Crystal & Space group & System & Functional & Remark & Mean electron mass [m_e] & measured \\
\hline
tetragonal TiHfSr₃O₇ & #107 & (110) plane strained biaxially by -2% & r2SCAN & - & 0.71 & - \\
TiSiO4 & P63mc & - & r2SCAN & - & 2.96 & - \\
zinc-blende CdSe & - & (001) plane strained biaxially by -1% & PBEsol & - & 0.05 & CdSe (F-43m): electron mass 0.119 m_e (film, doped, 10.5 nm, 4.2 K, cyclotron resonance) \\
orthorhombic Zr₂PbSnO₆ & #25 & - & LDA & - & 0.35 & - \\
monoclinic MgSnO₂ & #8 & - & LDA & - & 0.41 & - \\
orthorhombic Ge₃TiO₈ & #71 & lattice parameters set to Ge₃SiO₈ values & GLLB-SC & doubtful & 1.54 & - \\
Ti2N2O & Cmc21 & - & LDA & - & 0.90 & - \\
orthorhombic AlGa₂In₂P₅ & #21 & - & r2SCAN & doubtful & 0.19 & - \\
LuTaO4 & I41/amd & - & r2SCAN+rVV10 & - & 0.58 & - \\
Mg5SeTe4 & R3m & - & PBEsol & - & 0.20 & - \\
monoclinic Al₂YInN₄ & #8 & - & AM05 & - & 0.23 & - \\
orthorhombic SnCsClI₂ & #47 & -1.5% [010] uniaxial strain & PBE & - & 0.81 & - \\
trigonal ZnCdSSe & #156 & (0001) plane strained biaxially by -0.75% & r2SCAN & - & 0.14 & - \\
trigonal PbSi₇C₈ & #156 & - & GLLB-SC & - & 0.46 & - \\
m-ZrO₂ & - & (010) plane strained biaxially by -1.6% & PBEsol & doubtful & 1.22 & - \\
monoclinic GeSi₃O₈ & #12 & +1% biaxial strain in (001), no Poisson relaxation & PBE & - & 0.40 & - \\
Li2TaVO6 & P4/m & - & PBE & doubtful & 0.56 & - \\
monoclinic SnBaP₂O₈ & #12 & -4.5% [010] uniaxial strain & PBE+D3 & - & 0.69 & - \\
tetragonal AlGa₄P₂As₃ & #119 & - & r2SCAN & doubtful & 0.16 & - \\
trigonal Zn₂CdS₂Se & #156 & (0001) plane strained biaxially by +2.4% & PBE+D3(BJ) & - & 0.13 & - \\
antifluorite Li₂Te & - & - & PBE & - & 0.36 & - \\
rhombohedral Tl₃SbS₃ & #160 & - & LDA & - & 0.35 & electron mass 0.12 m_e (10 K, from exciton line shapes in wavelength-modulated reflection) \\
MnCdCl₄ & - & 2D sheet, uniaxial strain of -2% in the sheet plane, transverse to the shortest primitive vector & PBEsol & doubtful & 1.65 & - \\
trigonal GeSi₄C₅ & #156 & - & PBE & - & 0.34 & - \\